Calculated properties

ordered Hf0.25Ti0.25Zr0.5O2 (space group I-42m), vanadium-on-hafnium substitution, substitution level 1/5 / r²SCAN / lattice constant a: 5.023 Å / c lattice constant: 10.35 Å / mean distance between the dopant and its 8 nearest neighbours: 2.106 Å / relative change in volume per atom: -1.242 %
ordered Hf0.25Zr0.5Ti0.25Si (space group Pm), point defect Ti_Zr^0 (site 2 of 2), periodic cell with 32 atoms / r²SCAN / density of states within about 0.4 eV of the Fermi energy: 0.321 states/eV per atom
ordered In0.5Ga0.5S0.5Se0.5 (space group P3m1) / r²SCAN+D3(BJ)-ATM / computed max. energy gap near EF: 1.065 eV / computed highest occupied to lowest unoccupied eigenvalue gap: 1.065 eV
Fe3Co2Ni (space group P4/mmm), (1 1 0)-oriented surface, 6.0 Å thick film / MACE-MPA-0 (machine-learned potential) / surface energy per unit area: 2.2 J/m2
P2-type sodium cobalt oxide, point defect Pt_Co, substitution level 1/8 / GGA-PBE / lattice constant a: 2.971 Å / c lattice constant: 10.52 Å / mean distance between the dopant and its 6 nearest neighbours: 2.044 Å / relative change in volume per atom: 3.572 %
Ga2AlAs3 (space group P3m1), neutral Al vacancy, 24-atom cell, from the pure elements / GGA-PBE (remark: doubtful) / formation energy E_f: 3.5 eV
ordered SnSe1.25S0.75 (space group Cm) / LDA / hole effective mass (harmonic mean over directions): 1.091 m_e
wurtzite copper(I) iodide (space group P63mc), (10-10)-oriented surface, 14.5 Å thick film / HSE / computed lowest direct bandgap: 2.885 eV; vs experiment: bulk CuI (F-43m): band gap = 2.95 eV
LiNbO3-type lithium tantalate / GGA-PBE / volume: 11 Å3/atom; vs experiment: volume = 10.56 Å³/atom (diffraction)
ordered In0.125Ga0.75Al0.125N (space group Cm) / GGA-PBE / lattice constant a: 21.92 Å / unit-cell parameter b: 3.248 Å / c lattice constant: 5.640 Å
zinc sulfide (space group R3m), point defect Br_S, -1% biaxial strain in the (111) plane, 1/16 doping / PBE+D3(BJ) (remark: doubtful: it includes the strain energy of another functional's geometry) / substitutional energy: 2.2 eV
B20 cobalt monosilicide (space group P213), (0 0 1)-oriented surface, 8.8 Å thick film / MACE-MPA-0 (machine-learned potential) / surface energy per unit area: 2.0 J/m2
CuPt-ordered Ga2PAs (space group R3m), (11-20) surface, 5.9 Å film / GGA-PBEsol / conduction band minimum below the vacuum level: 5.0 eV
CsAuO (space group I4/mmm) / GGA-PBEsol / heat of formation: -0.9 eV/atom
chalcopyrite CuGaS2 (space group I-42d), (110) surface, 5.6 Å film / PET-OMat-S (machine-learned potential) / surface energy per unit area: 0.4 J/m2
HfTaC2 (space group P4/mmm), point defect O_C (next to 2 Hf and 4 Ta), substitution level 1/16 / r²SCAN / density of states within about 0.4 eV of the Fermi energy: 0.247 states/eV per atom